Simulation summary

compound; symmetry; case; method; remark; ionization potential [eV]; experimental value
ilmenite-type magnesium metasilicate (0001); -; 9.1 Å thick film; GGA-PBEsol; -; 5.20; -
ZnHgBeTe₃ (010); Cm; 4.3 Å thick film; PW91; -; 5.39; -
CdZn2SeTe2; P3m1; (11-20) surface, 8.5 Å film; PBE+D3; -; 5.34; -
PbCd4S5; C2/m; (010) surface, 7.8 Å film; GGA-PBEsol; -; 5.03; -
CdSiBi₂ (110); I-42d; 11.5 Å thick film; r2SCAN+D4; -; 4.41; -
AlY₃N₄ (11-20); R-3m; 8.3 Å thick film; GGA-PBE; -; 2.92; -
MnWO4; P2/c; (001) surface, 7.5 Å film; PW91; -; 5.21; -
In2PSb; P3m1; (11-20) surface, 8.9 Å film; HSE; -; 5.29; -
ordered PbS₀.₅Te₀.₅ (11-20); P3m1; 8.6 Å thick film; GGA-PBEsol; -; 4.49; -
Sc2GaAlN4; P3m1; (11-20) surface, 5.0 Å film; GGA-PBE; -; 4.14; -
CaKCO₃F (11-20); P-6m2; 5.1 Å thick film; PBE+D3(BJ); -; 5.46; -
double perovskite ReSr₂LiO₆ (100); I4/m; 11.0 Å thick film; GGA-PBE; -; 5.34; -
SnGeSeTe; Pm; sheet, 1 layer; r2SCAN+rVV10; doubtful; 4.84; -
InAs (indium(III) arsenide); -; (110) thin film, around 9 angstroms thick, outermost arsenic swapped out for phosphorus; GGA-PBE; -; 5.03; -
zinc-blende Sn₀.₅Ge₀.₅ (110); -; H-terminated 4.4 Å slab; GGA-PBE; -; 4.95; -
LaAlO₃ (LAO); I4/mcm; (100) face, 5.4 Å thick film; PBE+D3(BJ); -; 5.66; -
r-boron nitride; R3m; 2D sheet, N = 3 layers; r²SCAN; doubtful; 5.85; -
alpha-PbO2-type SnO2; Pbcn; (001) surface, 10.5 Å film; LDA; -; 7.68; SnO2 (rutile, P42/mnm): ionisation energy = 8.5 eV
Sn2GeSi; R3m; (11-20) surface, 8.6 Å film, hydrogen-capped; GGA-PBEsol; -; 4.50; -
CdZnO2; P3m1; (11-20) surface, 6.9 Å film; PBE+D4; -; 5.84; -
AsSbSe₂Te; R3m; 2D sheet, N = 2 layers; PBE+D3(BJ); doubtful; 5.20; -
Sc₂YLaO₆ (010); Cm; 3.4 Å thick film; GGA-PBEsol; -; 4.94; -
Ge₅C (11-20); P3m1; 3.8 Å thick film; LDA; -; 4.89; -
Bi2OSe2; P4/nmm; (100) surface, 4.0 Å film; GGA-PBEsol; -; 5.50; -
B1 lead(II) telluride (110); -; 9.1 Å thick film; r²SCAN; -; 4.85; PbTe (Fm-3m): ionisation energy = 5 eV (photoemission threshold)
SbPbAsO₆ (11-20); P312; 5.2 Å thick film; GGA-PBEsol; -; 6.59; -
Sc₃Li₂NaN₃Cl₃ (010); Cm; 10.0 Å thick film; HSEsol; -; 5.23; -
GaAlBAs3; P3m1; (11-20) surface, 5.8 Å film; GGA-PBE; -; 4.57; -
ordered Hf₀.₅Ti₀.₅O₂ (100); Pmma; 5.8 Å thick film; HSE; -; 7.56; -
wurtzite gallium(III) phosphide (11-20); P6₃mc; 5.8 Å thick film; HSE06@PBE; -; 6.11; GaP (F-43m): ionisation energy = 5.86 eV
CdI2-type magnesium bromide; P-3m1; 2D sheet, N = 4 layers; GGA-PBE; -; 7.28; -
Ta₃N₅ (tantalum(V) nitride); Cmcm; (001) face, 15.5 Å thick film; r²SCAN; -; 4.95; Ta3N5 (orthorhombic, Cmcm): ionisation energy = 6.2 eV (nanostructure, UPS)